Computed values

DFT-HSE06 run on AgSrTeCl (P4/nmm) finished: calculated band gap = 2.4 eV
spin-polarised G₀W₀@r2SCAN (with PBEsol+U's spin-orbit coupling added) run on barium manganese carbonate (R-3), start: r²SCAN finished: band gap by G0W0 from r2SCAN with spin-orbit coupling = 6.08 eV, splitting of the conduction edge between the spins by G0W0 from r2SCAN with spin-orbit coupling = 0.00 eV, margin from the conduction edge up to the lowest empty d level by G0W0 from r2SCAN with spin-orbit coupling = 0.00 eV
DFT-PBE run on lithium hydrogen selenide (R-3) finished: net moment = 0.0 μB per atom
DFT-r2SCAN run on CuMg3Y3Si2 (P-62m) finished: volume = 21 Å³ per atom
DFT-r2SCAN run on CaGa2O4 (P21/c) finished: density = 4.37 g/cm³, energy above competing phases = 1 meV/atom, cohesive energy = 5.19 eV/atom
DFT-r2SCAN run on PdCsF3 (I4/mcm) finished: net moment = 0.0 μB per atom
r2SCAN+rVV10 run on bismuth oxide (Pnma) finished: volume = 17 Å³ per atom [measured: Bi2O3 (P-421c): volume = 16.91 Å³/atom (diffraction)]
DFT-r2SCAN run on MnNiSbO6 (Cmmm) finished: energy of formation = -1.5 eV per atom
DFT-r2SCAN run on Sc2BaOF6 (Pm) finished: energy of formation = -4.1 eV per atom
DFT-HSE06 run on WZnCa2O6 (I4/m) finished: volume = 12 Å³ per atom
r2SCAN+D4 run on SiOS (Cmc21) finished: energy of formation = -1.9 eV per atom
r2SCAN+U run on Mn7O6F2 (P2/m) finished: density = 4.26 g/cm³, energy above competing phases = 97 meV/atom
DFT-HSE06 run on cubic CaZrF6 (Fm-3m) finished: calculated band gap = 9.3 eV
DFT-r2SCAN run on tricopper silicide (Fm-3m) finished: net moment = 0.0 μB per atom
DFT-r2SCAN run on LiBeAlO3 (P63mc) finished: density = 3.29 g/cm³, energy above competing phases = 26 meV/atom, cohesive energy = 5.86 eV/atom
DFT-r2SCAN run on ThMnSe3 (Cmcm) finished: density = 7.17 g/cm³, cohesive energy = 4.94 eV/atom
G₀W₀@HSE06 run on AcCoH6 (R-3m), start: HSE06 finished: least direct gap by G0W0 from HSE06 = 3.63 eV, excess of the least direct gap over the band gap by G0W0 from HSE06 = 0.05 eV
DFT-r2SCAN run on Pd3Ag3O8 (R-3m) finished: calculated band gap = 0.0 eV
the RPA on the volume (on PBEsol's orbitals) run on ilmenite-type sodium niobate (R-3) finished: volume by the RPA = 12.81 Å³ per atom [measured: volume = 12.83 Å³/atom (diffraction)]
r2SCAN+rVV10 run on Ti2AlCsO6 (P-1) finished: shear modulus = 35.8 GPa, Young's modulus = 93.8 GPa
DFT-HSE06 run on TcPb2LiO5 (I4mm) finished: calculated least direct gap = 2.46 eV
DFT-r2SCAN run on PtCoFeMn (F-43m) finished: volume = 13 Å³ per atom
r2SCAN+rVV10 run on RbKGe2Cl6 (Pc) finished: energy of formation = -1.5 eV per atom
r2SCAN+rVV10 run on AlNaSi (P4/nmm) finished: calculated band gap = 0.0 eV [measured: band gap = 0 eV (a metal, no gap)]